First-principles data

compound, symmetry, case, functional, remark, result, experiment
CrCoGa2(2 1 0) surface, Fm-3m, -, r²SCAN, -, surface energy 1.50 J/m2, -
SrCu6Ga6, Immm, -, r²SCAN, -, volume 14.8 Å³/atom, -
LaPtSn2, Immm, -, r2SCAN+rVV10, -, net magnetic moment 0.00 μB/atom, -
BaAu2S2, I4_1/amd, -, r2SCAN+rVV10, -, volume 26.4 Å³/atom, "volume 26.10 Å³/atom (293 K, diffraction)"
AgSi26C27, F-43m, (311) surface, r²SCAN, -, surface energy 3.36 J/m2, -
HfNi2Rh(1 1 1) surface, P4/mmm, -, the study of adsorption in HSE06 (starting from r2SCAN's structures), -, adsorption energy of O by HSE06 -0.76 eV; adsorption energy of N by HSE06 0.31 eV; adsorption energy of N less that of O by HSE06 1.068 eV, -
In4SbTe3, I4/mmm, -, r2SCAN+rVV10, 82% if the elements aren't told apart, share of the equilibrium shape on its main form of face 55 %, -
Y3AlSe6, Cmc2_1, -, r2SCAN+rVV10, -, volume 25.8 Å³/atom, -
NiSiO3, R-3, "ion: O, by: vacancy, directions: 1", "r2SCAN+U+rVV10 (on a learned potential's structures, which DFT didn't relax again where its forces were small, with any size correction from that potential's own relaxations)", -, migration barrier for O by vacancies along the easiest path 1.22 eV, -
Bi3ZrGe6O18, P3, -, r²SCAN, -, shear modulus 31 GPa; Young's modulus 79 GPa, -
Ba3Fe2O6, P2_1/c, -, r²SCAN, -, formation energy -2.40 eV/atom, -
La3NdGa4O12, Pm, -, HSE, -, volume 11.7 Å³/atom, -